DFT results

When a neutral gallium antisite on the aluminum site (site 2 of 2) in GaAl2Sb3 (space group P3m1) (24-atom cell, from the pure elements) is calculated with LAK (remark: doubtful: it includes the strain energy of another functional's geometry), the defect formation energy is -0.09 eV. We ran DFT-PBE on the (0001) surface plane of Au2Cu (space group P-3m1) (13.4 Å film) and found that its density of states within about 0.2 eV of the Fermi level is 0.299 states/eV per atom. When the (111) surface plane of body-centered cubic thallium metal (9.2 Å film) is calculated with DFT-PBE (remark: doubtful), the surface energy is 0.23 J/m2. In the lab, Tl (phase not stated) shows a mean surface energy of 0.562 J/m² (545 K, in vacuum or argon). When the (11-20) surface of In3NAsSb (space group P3m1) (6.3 Å film) is calculated with DFT-PBEsol (remark: doubtful: it includes the strain energy of another functional's geometry), the surface energy is 0.36 J/m2. We ran DFT-PBEsol on Ta4Cr3WN8 (space group P-6m2) and found that its energy of formation is -0.88 eV/atom. We ran PET-OMAD-S (machine-learned potential) on the (11-20) surface of Pb3SSeTe (space group P3m1) (6.5 Å film) and found that its surface energy is 0.52 J/m2. We ran DFT-PBE on a (010)-oriented film of ordered W0.5Mo0.5 (about 9 Å thick ({110} on the underlying cubic axes)) and found that its density of states within about 0.2 eV of the Fermi level is 0.806 states/eV per atom. We ran PBE+D3(BJ) on the (110) surface plane of zinc-blende gallium(III) arsenide (14.2 Å film) and found that its electron affinity is 4.17 eV. Experiment gives the (110) surface of GaAs (F-43m) an electron affinity of 4.05 eV (single crystal, (110) face, cleaved surface). We ran DFT-PBEsol on TaNbRu2 (space group P2/m) and found that its lattice constant a is 4.528 Å, its lattice constant b is 3.057 Å, its lattice constant c is 8.967 Å, its density is 12.77 g/cm³, its mean distance to the nearest neighbour is 2.614 Å and its β of the conventional cell is 94.37 °. When Ga3Te2Se (space group C2/m) is calculated with PBE+D3(BJ), the calculated band gap is 0.78 eV. Experiment gives Ga3Te2Se (alloy, C2/m) a band gap of 1.78 eV (nanostructure, room-temperature photoluminescence). We ran DFT-PBEsol on arsenic on the selenium site in FeSe (iron(II) selenide) (space group P6_3/mmc) (6.25% As) and found that its lattice constant a is 3.705 Å, its lattice constant c is 4.869 Å, its mean distance from the doped site to its 6 nearest neighbours is 2.447 Å and its change in volume per atom is -1.048 %. When silicon on the aluminum site (site 1 of 2) in ordered In0.5AlGa0.5O3 (space group R3) (25% Si) is calculated with DFT-PBE, the lattice constant a is 5.097 Å, the lattice constant c is 13.31 Å, the mean distance from the doped site to its 6 nearest neighbours is 1.851 Å and the change in volume per atom is -0.174 %. When the (100) surface plane of ordered Ge0.5Si0.5O2 (space group Pmn2_1) (4.2 Å film) is calculated with PBE0@PBE, the calculated band gap is 2.78 eV. When the (010) surface of monoclinic CuF2 (space group P21/c) (11.6 Å film) is calculated with DFT-PBEsol, the mean distance to the nearest neighbour is 1.900 Å, the distance between the film's outermost nuclei is 11.31 Å and the shortest distance between two atoms is 1.874 Å. When the (101) surface plane of Ti4NbRu5 (space group P4/m) (11.2 Å film) is calculated with r²SCAN+rVV10 (remark: doubtful: it includes the strain energy of another functional's geometry), the surface energy is 3.28 J/m2. When Zr4CN3 (space group R-3m) is calculated with DFT-PBE, the lattice constant a is 3.275 Å and the lattice constant c is 32.07 Å.